Compound, Space group, System, Method, Remark, Result, measured
sodium iodide, No. 225, under biaxial strain of -0.5% in the (111) plane, DFT-PBE, -, "hole mass (harmonic mean over directions) 0.834 m_e; energy relative to the unstrained cell 0.149 meV/atom; mean in-plane stress, positive in tension -0.136 GPa", -
ordered AlP₀.₈As₀.₂, No. 44, -1% axial strain in the [100] direction, DFT-PBEsol, -, lattice constant a 3.861 Å; lattice constant b 19.50 Å; lattice constant c 5.535 Å; density 2.660 g/cm³; mean distance to the nearest neighbour 2.374 Å; shortest distance from As to its first shell of neighbours 2.426 Å, -
AuGaI₄, No. 12, under 3 GPa pressure, PBE+D3(BJ), -, lattice constant a 13.21 Å; lattice constant b 3.978 Å; lattice constant c 7.157 Å; density 7.163 g/cm³; mean distance to the nearest neighbour 2.649 Å; mean distance from the Ga site to its 6 nearest neighbours 2.804 Å, -
Ta₂TiC₃, No. 12, -3% axial strain in the [100] direction, DFT-PBEsol, -, "density of states within about 0.4 eV of the Fermi level 0.293 states/eV per atom; energy relative to the unstrained cell 19.76 meV/atom; uniaxial stress, positive in tension -20.82 GPa", -
Pb₂HfTiO₆, No. 25, -, DFT-HSE06, -, theoretical band gap 3.66 eV, -
ordered Al₀.₂₅Ga₀.₇₅P, No. 215, under biaxial strain of +1.2% in the (001) plane, DFT-PBE, doubtful, mean electron effective mass 0.19 m_e, -
ordered PtS₀.₅Se₁.₅, No. 156, -, DFT (LDA), doubtful: it includes the strain energy of another functional's geometry, formation energy -0.40 eV/atom, -
W₆Fe₂Co₄B, No. 227, -, DFT-PBE, -, net magnetic moment 0.00 μB/atom, -
cubic perovskite PTO, -, -, AM05, doubtful, mean electron effective mass 0.65 m_e, -
rock-salt ScN, Fm-3m, -, RPBE, -, volume 11.7 Å³/atom, volume 11.46 Å³/atom (diffraction)
cesium bromide, No. 221, at the lattice parameters of TlBr, DFT-r2SCAN, -, bulk modulus 46 GPa, "unstrained CsBr (phase not stated): bulk modulus 15.8 GPa (298 K, adiabatic, from single-crystal elastic constants, ultrasonic)"
Cu₃Au₅, No. 139, -0.8% axial strain in the [110] direction, WC, -, density of states within about 0.2 eV of the Fermi level 0.285 states/eV per atom, -
LuNi₂Si₂, No. 139, -, WC, -, density of states within about 0.2 eV of the Fermi level 0.595 states/eV per atom, -
Li₃Pb, No. 225, -, DFT-PBE, -, volume 18.8 Å³/atom, volume 18.69 Å³/atom (diffraction)
MnCo₃PbGa₃, No. 146, -, DFT-PBEsol, -, volume 13.9 Å³/atom, -
ZrW₃Si₄, No. 25, +1% axial strain in the [010] direction, DFT-PBEsol, -, longest distance from W to its first shell of neighbours 2.666 Å; mean transverse strain -0.495 %, -